{"compound": "rhombohedral RuZr", "space_group": "R-3m", "method": "HSE", "average DOS within approximately ±0.4 eV of the Fermi level [states/eV per atom]": 0.193}
{"compound": "orthorhombic NbWMo₂Si₈", "space_group": "Pmmm", "method": "optB88-vdW", "average DOS within approximately ±0.4 eV of the Fermi level [states/eV per atom]": 0.235}
{"compound": "Pd5Sn", "space_group": "C2/m", "system": "-3% biaxial strain in the (010) plane", "method": "r²SCAN", "first-shell Pd bond distance (max.) [Å]": 2.864, "lattice strain perpendicular to the (010) planes [%]": 4.122}
{"compound": "tetragonal Mg₄ZnGa", "space_group": "I422", "method": "HSE", "calculated band gap [eV]": 0.00}
{"compound": "cubic HgTe", "space_group": "F-43m", "method": "PET-MAD-S 1.6 (machine-learned potential)", "cell volume per atom [Å³/atom]": 35.6, "experiment": "volume = 33.70 Å³/atom (diffraction)"}
{"compound": "tetragonal B₂NP", "space_group": "P-4m2", "method": "r²SCAN", "lowest zone-centre optic mode frequency (negative when imaginary) [1/cm]": 268.1, "mean high-frequency relative permittivity": 7.432, "orientationally averaged refractive index in the long-wavelength limit": 2.726}
{"compound": "rhombohedral Au₂CuZn₄", "space_group": "R-3m", "method": "GGA-PBEsol", "bulk modulus K [GPa]": 118}
{"compound": "Au", "space_group": "Fm-3m", "system": "+0.75% uniaxial strain along [111]", "method": "r²SCAN", "in-plane ρ_0 × λ (⊥ c) [10⁻¹⁶ Ω m²]": 8.451, "ρ_0λ along c [10⁻¹⁶ Ω m²]": 8.525}
{"compound": "HfSnO4", "space_group": "C2/c", "system": "+1.5% biaxial strain in the (100) plane, other dimensions held", "method": "r²SCAN", "low-frequency dielectric constant": 22.0}
{"compound": "orthorhombic ZrTiSi₂O₈", "space_group": "Immm", "method": "rigid-ion Morse (force field)", "cell volume per atom [Å³/atom]": 10.0}
{"compound": "orthorhombic GaAlPSb", "space_group": "Pmc2₁", "method": "PET-OMAD-S (machine-learned potential)", "cell volume per atom [Å³/atom]": 24.2}
{"compound": "CaPbSe2", "space_group": "P4/mmm", "method": "LDA", "calculated minimum vertical band gap [eV]": 0.383}
{"compound": "antifluorite Mg₂Si", "system": "applied [001]–[110] shear of +1.5%", "method": "CHGNet 0.3.0 (machine-learned potential)", "total energy per atom referenced to zero strain [meV per atom]": 0.094, "shear stress [GPa]": 0.092}
{"compound": "Hg3BeSeTe3", "space_group": "Pmm2", "method": "GGA-PBEsol", "lowest zone-centre optic mode frequency (negative when imaginary) [1/cm]": 20.89}
{"compound": "tetragonal TiNi", "space_group": "P4/nmm", "method": "PET-OMat-S (machine-learned potential)", "cell volume per atom [Å³/atom]": 13.6, "experiment": "TiNi (P21/m): volume = 13.64 Å³/atom (diffraction)"}
{"compound": "CsKMgSe2", "space_group": "I-4m2", "method": "vdW-DF3-opt2", "cell volume per atom [Å³/atom]": 33.6}
{"compound": "tetragonal NbRh", "space_group": "P4/mmm", "system": "biaxially strained by +1.6% in the (100) plane, cell otherwise fixed", "method": "BEEF-vdW", "calculated band gap [eV]": 0.00, "experiment": "unstrained NbRh (L1_0, P4/mmm): band gap = 0 eV (a metal, no gap)"}
{"compound": "orthorhombic Ga₅AlP₄Sb₂", "space_group": "Pmm2", "system": "+0.75% biaxial strain parallel to (001)", "method": "HSE", "remark": "without LO-TO splitting", "top zone-centre optical mode [1/cm]": 412}
{"compound": "Ni2InSn", "space_group": "P-6m2", "method": "PBEsol+DMFT", "maximum long-time d-shell magnetic moment in the paramagnetic phase [μB]": 0.034, "highest instantaneous on-site magnetic moment of the d electrons [μB]": 0.969, "quasiparticle mass enhancement": 1.204}
{"compound": "marcasite-type RuSb₂", "method": "MACE-MPA-0 (machine-learned potential)", "cell volume per atom [Å³/atom]": 21.7, "experiment": "volume = 21.05 Å³/atom (diffraction)"}
{"compound": "tetragonal CaCuRuGe₂", "space_group": "I-4m2", "method": "optB86b-vdW", "average DOS within approximately ±0.2 eV of the Fermi level [states/eV per atom]": 0.592}
{"compound": "tetragonal Cd₄SSeTe₂", "space_group": "I-42m", "method": "PET-MAD-S 1.6 (machine-learned potential)", "remark": "without LO-TO splitting", "top zone-centre optical mode [1/cm]": 240}
{"compound": "Al3As2Sb", "space_group": "P3m1", "method": "PET-MAD-S 1.6 (machine-learned potential)", "ΔE_f [eV per atom]": -0.46}
{"compound": "MnIrCoGe", "space_group": "F-43m", "system": "at 3 GPa", "method": "GGA-PBEsol", "lowest zone-centre optic mode frequency (negative when imaginary) [1/cm]": 186.0}
{"compound": "tetragonal CdHg₂ZnS₄", "space_group": "I-42m", "method": "GGA-PBEsol", "c13 [GPa]": 57.31, "c33 [GPa]": 78.55, "c44 [GPa]": 28.81, "ν_H": 0.362, "polycrystalline longitudinal sound velocity [km s⁻¹]": 3.820, "shear sound speed (polycrystalline) [km s⁻¹]": 1.778}
{"compound": "monoclinic BaSrAu", "space_group": "P2/m", "method": "GGA-PBEsol", "average DOS within approximately ±0.4 eV of the Fermi level [states/eV per atom]": 0.813, "maximum phonon frequency at Γ (simulation cell) [1/cm]": 109.6}
{"compound": "rhombohedral Hf₂Mn₃Fe", "space_group": "R-3m", "system": "ε_[0001] = +2%, uniaxial", "method": "GGA-PBEsol", "cell volume per atom [Å³/atom]": 13.6}
{"compound": "trigonal Sc₃Ag₂Ir", "space_group": "P-3m1", "method": "r²SCAN", "average DOS within approximately ±0.4 eV of the Fermi level [states/eV per atom]": 0.635}
{"compound": "Au3Sn2Pb", "space_group": "R32", "method": "r²SCAN", "remark": "without LO-TO splitting", "top zone-centre optical mode [1/cm]": 147}
{"compound": "trigonal NaCsTa₂S₄", "space_group": "P-3m1", "method": "TASK", "calculated band gap [eV]": 0.21}
{"compound": "rhombohedral LuCuOS", "space_group": "R-3m", "method": "MACE-MPA-0 (machine-learned potential)", "bulk modulus K [GPa]": 117}
{"compound": "cubic Cs₂RbRhCl₆", "space_group": "Fm-3m", "system": "applied [110]–[001] shear of +3%", "method": "DD-r2SCANH", "calculated minimum vertical band gap [eV]": 5.496}